Calculated properties

## Zn₂Mg₃O₅ [R3̄m, #166], uniaxial [11̄00] strain of -1%
PBEsol results
mean atomic volume: 9.4 Å³ per atom

## B4 zinc oxide, uniaxial [0001] strain of +1.5%
PET-OMAD-S (machine-learned potential) results
mean atomic volume: 11.9 Å³ per atom
measured: unstrained ZnO (P63mc): volume = 11.90 Å³/atom (293 K, diffraction)